Computed values

Compound	Space group	System	Theory	Remark	Result	expt.
orthorhombic ordered Cd$_{0.25}$Hg$_{0.75}$Te	Amm2, No. 38	substitutional Bi impurity at the Hg site (site 1 of 2), 1 of 12 replaced	HSE06	-	computed largest energy gap near the Fermi level 0.406 eV; computed HOMO-LUMO gap 0.000 eV	-
Ge8SSe7	Cm	-	LDA	-	computed largest energy gap near the Fermi level 0.781 eV; computed HOMO-LUMO gap 0.781 eV	-
Na$_{2}$MgAlF$_{7}$ weberite	-	neutral Na vacancy (4-fold site), periodic cell with 44 atoms	PBE0	doubtful: the run may have ended in a false, metastable or unconverged electronic or spin state	computed largest energy gap near the Fermi level 7.565 eV; highest spin moment of any atom 0.751 μ_B	-
Zn3V2O8	Cmce	Hg substituting for Zn (site 2 of 2), 1 in 6	HSE06	-	computed largest energy gap near the Fermi level 4.006 eV; computed HOMO-LUMO gap 4.006 eV	undoped Zn3V2O8 (Cmce): band gap 2.96 eV (powder, UV-vis absorption edge with integrating sphere)
monoclinic Ga$_{2}$AlP$_{3}$	Cc, No. 9	-	HSE06	-	computed largest energy gap near the Fermi level 2.282 eV; computed HOMO-LUMO gap 2.282 eV	-
monoclinic LiInW$_{2}$O$_{8}$	C2/c, No. 15	substitutional P impurity at the O site (site 4 of 4), 1 of 32 replaced	HSE06	-	computed largest energy gap near the Fermi level 1.957 eV; computed HOMO-LUMO gap 1.957 eV; net spin magnetisation per cell 1 μ_B; highest spin moment of any atom 0.461 μ_B	-
cubic Fr$_{2}$NaTlCl$_{6}$	Fm$\bar{3}$m, No. 225	-	r²SCANh	doubtful	computed largest energy gap near the Fermi level 3.075 eV	-
tetragonal ordered ZnSn$_{0.5}$Ge$_{0.5}$P$_{2}$	I$\bar{4}$, No. 82	substitutional Cd impurity at the Zn site (site 2 of 2), 1 of 10 replaced	PBE0-1/3	-	computed largest energy gap near the Fermi level 3.122 eV; computed HOMO-LUMO gap 3.122 eV	-
Al6Ge5	R-3c	-	DD-RSH-CAM	-	computed largest energy gap near the Fermi level 0.612 eV; computed HOMO-LUMO gap 0.612 eV	-
triclinic BaBiBS$_{4}$	P$\bar{1}$, No. 2	-	DD-RSH-CAM	-	computed largest energy gap near the Fermi level 3.364 eV; computed HOMO-LUMO gap 3.364 eV	BaBiBS4 (C2/m): band gap 2.34 eV (experimental value quoted from Geng et al.)
Mg2InAl3O8	C2/m	neutral Al vacancy (6-fold site), 28-atom cell	PBEsol	-	computed largest energy gap near the Fermi level 3.352 eV; computed HOMO-LUMO gap 0.000 eV	-
orthorhombic CuGeO$_{3}$	Pmma, No. 51	-	LDA+U	not the ground state	computed largest energy gap near the Fermi level 1.313 eV; computed HOMO-LUMO gap 1.313 eV	band gap 3.5 eV (orthorhombic chain germanate, optical absorption)
Ge$_{2}$AlTaO$_{6}$	-	two-dimensional (2D) nanosheet	HSE12	-	computed largest energy gap near the Fermi level 4.261 eV; computed HOMO-LUMO gap 4.261 eV	-
monoclinic ordered In$_{0.875}$Ga$_{0.125}$As$_{0.125}$Sb$_{0.875}$	Cm, No. 8	substitutional P impurity at the Sb site (site 1 of 7), 1 of 21 replaced	HISS	-	computed largest energy gap near the Fermi level 0.367 eV; computed HOMO-LUMO gap 0.367 eV	-
InGaO$_{3}$ II	-	substitutional P impurity at the Ga site, 1 of 6 replaced	HSE06	-	computed largest energy gap near the Fermi level 2.488 eV; computed HOMO-LUMO gap 0.000 eV	undoped InGaO3 (β-Ga2O3 type, C2/m): band gap 3.3 eV (approximate)
MgSiO$_{3}$ ilmenite	-	substitutional Cu impurity at the Si site, 1 of 8 replaced	r2SCAN	-	computed largest energy gap near the Fermi level 5.130 eV; computed HOMO-LUMO gap 0.000 eV	undoped MgSiO3 (enstatite, Pbca): band gap 8.8 eV (300 K, normal-incidence specular reflectance)
monoclinic InAl$_{2}$As$_{3}$	Cc, No. 9	substitutional Pb impurity at the Al site (site 1 of 2), 1 of 12 replaced	HSE06	-	computed largest energy gap near the Fermi level 1.068 eV; computed HOMO-LUMO gap 0.000 eV	-
tetragonal FeGa$_{3}$	P4$_{2}$/mnm, No. 136	substitutional Be impurity at the Ga site (2-fold site), 1 of 24 replaced	HSE06	-	computed largest energy gap near the Fermi level 0.576 eV; computed HOMO-LUMO gap 0.000 eV	-
monoclinic ordered Mg$_{0.25}$Cd$_{0.5}$Hg$_{0.25}$S	Pm, No. 6	neutral Mg-on-Cd antisite defect (site 1 of 2), periodic cell with 32 atoms	HSE06	-	computed largest energy gap near the Fermi level 2.181 eV; computed HOMO-LUMO gap 2.181 eV	-
trigonal ordered Hf$_{0.8}$Ti$_{0.2}$S$_{0.8}$Se$_{1.2}$	P3m1, No. 156	neutral Se self-interstitial, periodic cell with 45 atoms	HSE06+D3(BJ)	-	computed largest energy gap near the Fermi level 0.587 eV; computed HOMO-LUMO gap 0.587 eV	-
trigonal ordered Ga$_{0.75}$Al$_{0.25}$BN$_{2}$	P3m1, No. 156	-	HSE06	-	computed largest energy gap near the Fermi level 4.420 eV; computed HOMO-LUMO gap 4.420 eV	-
ε-GaSe	-	substitutional Bi impurity at the Ga site (site 1 of 2), 1 of 16 replaced	HSE06+D3(BJ)	-	computed largest energy gap near the Fermi level 1.258 eV; computed HOMO-LUMO gap 1.258 eV	undoped GaSe (P-6m2): band gap 2.0 eV (300 K)
trigonal ordered SnS$_{1.6}$Se$_{0.4}$	P$\bar{3}$m1, No. 164	substitutional Ge impurity at the Sn site (site 1 of 3), 1 of 15 replaced	B1WC	-	computed largest energy gap near the Fermi level 1.440 eV; computed HOMO-LUMO gap 1.440 eV	undoped SnS1.6Se0.4 (alloy, P-3m1): optical gap 1.9 eV (300 K, piezoreflectance)
monoclinic La$_{2}$W$_{3}$O$_{12}$	C2/c, No. 15	-	HSE06	-	computed largest energy gap near the Fermi level 5.374 eV; computed HOMO-LUMO gap 5.374 eV	-
Zn3N2	Ia-3	Cd substituting for Zn, 1 in 24	HSE06	-	computed largest energy gap near the Fermi level 0.814 eV; computed HOMO-LUMO gap 0.814 eV	Zn3N2 (anti-bixbyite, Ia-3): optical gap 1.49 eV (direct; sputtered polycrystalline film with about 5 at.% oxygen, Tauc plot)
monoclinic SrAl$_{4}$O$_{7}$	C2/c, No. 15	substitutional Ni impurity at the Al site (site 1 of 2), 1 of 8 replaced	HSE06	-	computed largest energy gap near the Fermi level 2.888 eV; computed HOMO-LUMO gap 2.888 eV; net spin magnetisation per cell 3 μ_B; highest spin moment of any atom 2.088 μ_B	SrAl4O7 (C2/c): optical gap 5.11 eV (powder, doped with 15% Dy3+, combustion synthesis, UV absorption)
PoO2	Fm-3m	Bi substituting for Po, 1 in 16	PBEsol	doubtful: the moment doesn't fit the electron count, so bands are partly filled on this k-mesh	computed largest energy gap near the Fermi level 1.264 eV; computed HOMO-LUMO gap 0.000 eV	-
hexagonal diamond Si	P6$_{3}$/mmc, No. 194	substitutional Cd dopant, 1 of 48 replaced	r²SCANh	doubtful	computed largest energy gap near the Fermi level 0.338 eV; net spin magnetisation per cell 2 μ_B	undoped Si (4H, P63/mmc): optical gap 1.2 eV (single crystal)
monoclinic Ga$_{5}$SiP$_{2}$As$_{3}$Sb	Cm, No. 8	far configuration	HSE06	-	computed largest energy gap near the Fermi level 0.856 eV; computed HOMO-LUMO gap 0.000 eV	-
rhombohedral In$_{2}$Al$_{2}$BAs$_{5}$	R3m, No. 160	substitutional Ge impurity at the In site (site 2 of 2), 1 of 8 replaced	HSE06	-	computed largest energy gap near the Fermi level 0.301 eV; computed HOMO-LUMO gap 0.000 eV	-
Ca2SnS4	Ama2	neutral S interstitial, 28-atom cell	DD-r²SCANH+SOC	-	computed largest energy gap near the Fermi level 3.823 eV; computed HOMO-LUMO gap 3.823 eV	undoped Ca2SnS4 (orthorhombic): band gap 2.32 eV
orthorhombic ordered Sc$_{0.25}$In$_{0.5}$Al$_{0.25}$N	Amm2, No. 38	-	r²SCAN+D3(BJ)	-	computed largest energy gap near the Fermi level 1.688 eV; computed HOMO-LUMO gap 1.688 eV	-